First-principles data

According to rSCAN, ordered W₀.₅Mo₀.₅N (P3̄m1, No. 164) (remark: doubtful: it includes the strain energy of another functional's geometry) has a formation energy of -0.42 eV/atom.

At the DFT-r2SCAN level, CsCl-type AgLi (Pm3̄m, No. 221) shows a density of electronic states g(E) within roughly 0.2 eV on either side of the Fermi level of 0.272 states/eV per atom and a mean Fermi speed of 9.468 10⁵ m/s.

At the PBE+D3(BJ) level, Li₂TeO₃ (C2/c, No. 15) (-3.6% biaxial strain in the (001) plane) shows a hole effective mass (harmonic mean over directions) of 3.917 m0, a strain energy per atom of 10.76 meV/atom and an average in-plane stress (tensile positive) of -3.557 GPa.

At the rigid-ion Morse (force field) level, magnesium chromium oxide (MgCr₂O₄) (I4₁/amd, No. 141) (remark: doubtful) shows an atomic volume of 10.6 A^3/atom. As measured, it has a volume of 10.31 Å³/atom (diffraction).